First-principles data

Within PET-OMat-S (machine-learned potential), GaAl2BP4 (#160) is found to have a formation energy of -0.3 eV/atom.
intermetallic Ti5InAl4 (#123) was studied in r²SCAN, where its formation energy equals -0.4 eV/atom.
TlZnRhI6 (P312) was studied in PBEsol, where its bulk modulus equals 19 GPa.
PbSi3CGe3 (#25) (+3.6% (100) biaxial strain, out-of-plane dimension fixed) was studied in HSE06, where its lowest optical phonon at the zone centre (negative if imaginary) equals 79.39 cm⁻¹.
KLiCdS2 (P3m1) was studied in r²SCAN, where its electron effective mass equals 0.25 m_e.
InZn2 (I4/mmm) was studied in PBEsol, where its density of states within about 0.2 eV of the Fermi level equals 0.291 states/eV per atom, its elastic constant C11 equals 83.46 GPa, its elastic constant C12 equals 60.74 GPa, its elastic constant C13 equals 41.46 GPa, its elastic constant C33 equals 105.7 GPa and its elastic constant C44 equals -5.07 GPa.
Within SG4, CsCuC2 (cesium copper carbide) (#123) (remark: without LO-TO splitting) is found to have a highest zone-center phonon of 1959 cm-1. As measured, CsCuC2 (P42/mmc) has a highest zone-centre phonon of 1945 cm⁻¹ (powder, Raman).
Within GFN1-xTB (tight binding), epsilon-CoSi (+3% uniaxial strain parallel to [111]) (remark: without LO-TO splitting) is found to have a highest zone-center phonon of 409 cm-1. Measurements on unstrained CoSi (P213) find a highest zone-centre phonon of 420 cm⁻¹ (single crystal, infrared reflectivity).
Within HSE06, zinc-blende BP (#216) (-2% uniaxial strain parallel to [110]) is found to have a calculated band gap of 1.7 eV. As measured, unstrained BP (zincblende, F-43m) has a band gap of 2.1 eV (300 K).
Within PBEsol, Rb2PdP2 (Cmcm) is found to have a calculated band gap of 1.0 eV.
Within WC, YSc2AlO6 (yttrium scandium aluminum oxide) (#146) (remark: doubtful: it includes the strain energy of another functional's geometry) is found to have an energy of mixing from YSc3O6 and YAl3O6 in the R-3 structure of 10.33 meV/atom.
Within HISS, W2TiMoTe8 (tungsten titanium molybdenum telluride) (#187) (-1.5% uniaxial strain parallel to [11-20]) (remark: doubtful) is found to have a calculated smallest direct gap of 0.660 eV.
intermetallic Cu2Al (#139) (in the unit cell of Au2Al) was studied in optB88-vdW, where its lowest optical phonon at the zone centre (negative if imaginary) equals 80.86 cm⁻¹.
LiNi7 (Fm-3m) was studied in PET-OMat-S (machine-learned potential), where its lowest optical phonon at the zone centre (negative if imaginary) equals 136.2 cm⁻¹.
Within PET-MAD-S 1.6+D3(BJ) (machine-learned potential), MgAl2Se2S2 (P2) is found to have a shear modulus (Hill average) of 25.47 GPa, a Young's modulus (Hill average) of 65.34 GPa, a highest zone-centre vibration of the computed cell of 469.0 cm⁻¹, an energy of mixing from MgAl2Se4 and MgAl2S4 in the P-42m structure of 3.149 meV/atom, a Poisson's ratio (Hill average) of 0.283 and a longitudinal speed of sound in a polycrystal of 5.218 km/s.
Ca2CuO3 (calcium copper oxide) (#71) was studied in PET-OMAD-S (machine-learned potential) (remark: without LO-TO splitting), where its highest zone-center phonon equals 650 cm-1. Experimentally, it has a highest zone-centre phonon of 670 cm⁻¹ (powder, FTIR transmission).
Within PBEsol, Li2ZnScInSe4S (#8) is found to have a static dielectric constant of 9.
Within vdW-DF-cx, NaPbIrH6 (F-43m) is found to have a lowest optical phonon at the zone centre (negative if imaginary) of 68.90 cm⁻¹.
Within TM, intermetallic Ag3TiAl4 (#123) is found to have a density of states within about 0.2 eV of the Fermi level of 0.419 states/eV per atom.
Within LDA, YGa4AlN6 (yttrium gallium aluminum nitride) (#156) is found to have a formation energy of -1.0 eV/atom.
Within PET-OMAD-S (machine-learned potential), La2AgAl7 (P4mm) is found to have an elastic constant C44 of 34.19 GPa, a Poisson's ratio (Hill average) of 0.306, a longitudinal speed of sound in a polycrystal of 4.938 km/s, a transverse speed of sound in a polycrystal of 2.609 km/s and an elastic Debye temperature of 317.2 K.
Within PBEsol, Ga2AsSb (P-4m2) (+2.25% biaxial strain in the (001) plane) is found to have an energy relative to the unstrained cell of 6.815 meV/atom and a mean in-plane stress, positive in tension of 1.902 GPa.
BeOsSi (beryllium osmium silicide) (#107) was studied in PBEsol, where its bulk modulus equals 254 GPa.
Within evGW@r2SCAN, Cu2CdGeTe4 (#121) (-1.6% uniaxial strain parallel to [001]) is found to have a calculated smallest direct gap of 0.343 eV.
Within PBEsol, intermetallic VMo2 (#164) is found to have an elastic constant C13 of 202.3 GPa, an elastic constant C33 of 355.9 GPa, an elastic constant C44 of 122.2 GPa, a Drude plasma energy (mean over directions) of 7.234 eV, a Drude plasma energy (in the basal plane) of 6.878 eV and a Drude plasma energy (along c) of 7.899 eV.
Within DD-r2SCANH, Ca4NSbTe (#63) is found to have a calculated smallest direct gap of 2.084 eV.
CaPb4Se2S3 (C2/m) was studied in PBEsol, where its bulk modulus equals 57 GPa.
Within PBEsol, Fe6Sn3Si2Ge (#71) is found to have a formation energy of 0.0 eV/atom.
Within LDA, Sn2PbSi5 (tin lead silicide) (#8) (remark: doubtful: it includes the strain energy of another functional's geometry) is found to have a formation energy of 0.2 eV/atom.
CMn2 (#164) (in the unit cell of CV2) was studied in HSE06 (remark: without LO-TO splitting), where its highest zone-center phonon equals 597 cm-1.
Within vdW-DF3-opt1, YHfNbO6 (yttrium hafnium niobium oxide) (#163) (remark: without LO-TO splitting) is found to have a highest zone-center phonon of 716 cm-1.
Within vdW-DF-C09, La3PSe2 (#12) is found to have a density of states within about 0.4 eV of the Fermi level of 0.478 states/eV per atom.